We ran r²SCAN on the (110) facet of hafnium tantalum silicide HfTa3Si2 [Fmm2, #42] (film thickness 6.6 Å) and found that its work function is 3.91 eV.
When the V_Si^× defect (site 7 of 9) in Ge7Si9 [Cm, #8] (48-atom simulation cell, Ge-rich chemical potentials) is calculated with r²SCAN (remark: doubtful), the defect formation energy is 3.85 eV.
When the (010) facet of Ba2GeBi2 [C2/m, #12] (film thickness 6.9 Å) is calculated with sX-LDA, the theoretical band gap is 0.29 eV.
We ran r²SCAN on the W_Ge defect in hexagonal Mn3Ge [P63/mmc, #194] (substituted fraction x = 1/6) and found that its density of states within about 0.4 eV of the Fermi level is 0.725 states/eV per atom, its spin polarisation near the Fermi level is -27.40 %, its net spin moment of the cell is 58.18 μB and its largest spin moment on one atom is 3.418 μB.
We ran PBEsol on the O_F defect (next to 1 Hf and 1 Li) in lithium calcium hafnium fluoride Li2CaHfF8 [I-4, #82] (substituted fraction x = 1/32) and found that its net spin moment of the cell is 1 μB and its largest spin moment on one atom is 0.770 μB.
When the V_Bi^× defect (site 1 of 2) in a sheet of Bi2O2BrI (24-atom cell, chemical potentials of the pure elements) is calculated with r2SCAN+D4 (remark: doubtful), the defect formation energy is 5.84 eV.
We ran HSE06 on the strontium aluminum titanium oxide SrAl2TiO6 [C2/c, #15] and found that its theoretical smallest direct gap is 5.879 eV.
Experimentally, Ti3Al (P63/mmc) has a = 5.729, c = 4.574 Å (D019). We ran PBEsol on Ti3Al [P63/mmc] and found that its lattice constant a is 5.689 Å and its lattice constant c is 4.605 Å.
We ran PBEsol on intermetallic SrLa5In4 [P4/mmm, #123] and found that its bulk modulus is 35 GPa.
We ran r2SCAN+rVV10 on the (10-10) facet of yttrium nickel aluminum germanide Y3NiAl3Ge2 [P-62m, #189] (film thickness 17.9 Å) and found that its density of states within about 0.2 eV of the Fermi level is 0.413 states/eV per atom.
When a neutral Sb-on-In antisite in InGa3Sb4 [Pm] (32-atom cell) is calculated with HSE06, the theoretical gap between filled and empty levels is 0.000 eV.
We ran SG4 on As substituting for S in Ag2CuSnS4 [I-4] (6.25% As) and found that its density of states within about 0.4 eV of the Fermi level is 0.524 states/eV per atom.
We ran LDA on the (100) facet of barium copper oxide Ba2Cu3O5 [Cmmm, #65] (film thickness 4.0 Å) and found that its work function is 4.03 eV.
When the (0001) facet of intermetallic Fe6Ga [R-3m, #166] (film thickness 5.7 Å) is calculated with r²SCAN, the surface energy is 2.91 J/m².
When InAlNSb [P3m1] is calculated with r²SCAN, the lattice constant a is 3.935 Å and the lattice constant c is 12.98 Å.
When the hafnium manganese oxide HfMn2O3 [P-62c, #190] is calculated with PET-OMat-S (machine-learned potential), the bulk modulus is 123 GPa.
When the Ru_Sn defect in kesterite Cu2ZnSnSe4 [I-4, #82] (substituted fraction x = 1/4) is calculated with r²SCAN, the substitution energy is 1.48 eV.
We ran r2SCAN+SOC on the V_Ca^× defect in calcium palladium arsenide CaPdAs2 [P21/m, #11] (32 atoms per supercell) and found that its density of states within about 0.4 eV of the Fermi level is 0.374 states/eV per atom.
When the (010) facet of intermetallic Hf5ZrRu6 [Cmmm, #65] (film thickness 13.6 Å) is calculated with r²SCAN, the mean distance to the nearest neighbour is 2.738 Å, the distance between the film's outermost nuclei is 11.50 Å and the shortest distance between two atoms is 2.634 Å.
When the (100) facet of CdHg4Se3Te2 [Imm2, #44] (film thickness 6.7 Å) is calculated with LDA, the electron affinity is 4.60 eV.
We ran HSE06 on the Pd_Zr^× defect in intermetallic ZrIr2Pd [P4/mmm, #123] (32 atoms per supercell) and found that its density of states within about 0.4 eV of the Fermi level is 0.623 states/eV per atom.
We ran HISS on the (110) facet of intermetallic Ag4Al [I4/m, #87] (film thickness 13.5 Å) and found that its theoretical band gap is 0.00 eV.
When intermetallic PtTiAl3 [P3m1, #156] is calculated with LDA, the theoretical band gap is 0.00 eV.
When Mo0.6W0.4S2 (alloy, P63/mmc) is measured, the optical gap is 1.83 eV (film, 5.2 nm, A exciton peak in optical transmission). We ran r2SCAN+D3(BJ) on the tungsten molybdenum sulfide W2Mo3S10 [Cm, #8] and found that its theoretical band gap is 1.05 eV.